Computed values

trigonal ZnLiRbO2 [P3m1] was studied in TPSS, where its calculated energy gap equals 1.9 eV.
trigonal CuNiAs2 [P-3m1] was studied in MS2, where its calculated energy gap equals 0.0 eV.
orthorhombic Cs2SI3ClBr2 [Fmm2] was studied in HISS+SOC, where its calculated energy gap equals 1.7 eV.
Within GW (G₀W₀@HSE06), rhombohedral WTe2 [R3m] is found to have a calculated energy gap of 1.3 eV. In experiments on WTe2 (1T' monolayer, Pmn21), the band gap is 0.06 eV (monolayer, film, doped, ARPES).